In4P3As (Amm2)
functional: GFN1-xTB (tight binding)
Debye characteristic temperature from elastic data: 238.5 K

Co$_{2}$FeMnNi$_{4}$ (Pmm2, orthorhombic)
functional: GGA-PBEsol
atomic volume: 10.7 Å³/atom

CHfN$_{5}$Zr$_{5}$ (P3m1, trigonal)
functional: PET-OMAD-S (machine-learned potential)
ΔE$_{f}$: -1.83 eV/atom

Ni3Ag3GaBi (Pmm2), at 5 GPa
functional: GGA-PBE
D(E) averaged from about 0.2 eV below to about 0.2 eV above E$_{F}$: 0.557 states/eV per atom

wurtzite InAs (P63mc), -1% uniaxial strain along [1-100]
functional: GFN1-xTB (tight binding)
atomic volume: 28.0 Å³/atom
measured: unstrained InAs (F-43m): volume 27.79 Å³/atom (diffraction)

Ag (Fm-3m)
functional: EAM (force field)
incompressibility: 104 GPa
measured: bulk modulus 103.6 GPa (single crystal, from (C11+2C12)/3, ultrasonic)

Br$_{4}$CdHg (P$\bar{4}$m2, tetragonal), biaxially strained by +0.75% in the (001) plane
functional: DFT-LDA
atomic volume: 30.3 Å³/atom

Ga$_{3}$In$_{2}$Y$_{3}$ (P$\bar{6}$m2, hexagonal)
functional: PET-OMat-S (machine-learned potential)
remark: without LO-TO splitting
highest Γ-point phonon frequency: 186 cm-1

Al$_{2}$NiRh (P4/mmm, tetragonal)
functional: GGA-PBE
D(E) averaged from about 0.2 eV below to about 0.2 eV above E$_{F}$: 0.419 states/eV per atom
mean magnitude of the group velocity on the Fermi surface: 4.780 10⁵ m/s
polycrystalline shear modulus in the Voigt-Reuss-Hill approximation: 79.51 GPa
VRH Young's modulus: 206.9 GPa
elastic tensor component C$_{11}$: 240.8 GPa
elastic tensor component C$_{12}$: 134.2 GPa

Ni2MnIn (Fm-3m)
functional: GGA-PBEsol
magnetization M: 1.03 Bohr magnetons per atom
measured: saturation moment per atom 1.1 μB (powder, ground-state spontaneous magnetisation)

MnSi$_{3}$Tm$_{2}$ (P6$_{3}$/mmc, hexagonal)
functional: GGA-PBE
atomic volume: 18.2 Å³/atom

NbSSe, two-dimensional structure
functional: r2SCAN+rVV10
remark: doubtful
electron work function: 6.02 eV

AlCuP$_{4}$Sn$_{2}$ (I$\bar{4}$, tetragonal)
functional: GGA-PBEsol
remark: doubtful
electron effective mass m*: 0.08 mₑ

CsCl-type HgLa (Pm$\bar{3}$m, cubic)
functional: WC+SOC
calculated bandgap: 0.00 eV

SSeTi, two-dimensional structure, constrained to the HfSSe lattice
functional: GGA-PBE
electron affinity (EA): 5.44 eV

lonsdaleite germanium, under biaxial strain of +1.5% in the (0001) plane, other dimensions fixed
functional: GFN1-xTB (tight binding)
calculated bandgap: 0.00 eV

Si$_{5}$Sn (P3m1, trigonal)
functional: DFT-LDA
ΔE$_{f}$: 0.10 eV/atom

SSeZn$_{2}$ (P3m1, trigonal), biaxially strained by +1.5% in the (0001) plane
functional: MACE-MPA-0 (machine-learned potential)
total energy per atom referenced to zero strain: 3.887 meV/atom
average in-plane stress (σ$_{xx}$ + σ$_{yy}$)/2 (tensile > 0): 1.839 GPa

PtSn$_{2}$Te$_{6}$ (P$\bar{3}$m1, trigonal)
functional: optB88-vdW
remark: doubtful
D(E) averaged from about 0.2 eV below to about 0.2 eV above E$_{F}$: 0.516 states/eV per atom

BaNbO$_{6}$SrTi (P4mm, tetragonal)
functional: SevenNet-0 (machine-learned potential)
atomic volume: 13.4 Å³/atom

trigonal selenium, at 2 GPa
functional: GLLB-SC
calculated min. direct gap: 1.138 eV
measured: Se (P3221) at ambient pressure: smallest direct gap 1.95 eV (at an unstated temperature)

tetragonal PbTiO3 (P4mm), +2.4% biaxial strain in the (100) plane
functional: GGA-PBE
calculated bandgap: 1.98 eV

Co$_{3}$Fe$_{3}$Si$_{2}$ (R3m, rhombohedral)
functional: DFT-LDA
unit cell dimension a: 3.880 Å
cell parameter along the c axis: 19.02 Å
mass density: 8.047 g/cc
avg. NN distance r$_{NN}$: 2.366 Å
min. Co–1NN distance: 2.361 Å
largest Co–ligand distance in the first coordination shell: 2.394 Å

MoS$_{3}$SeW (P3m1, trigonal), biaxially strained by -1.5% in the (0001) plane
functional: HSE06@PBE
calculated min. direct gap: 2.060 eV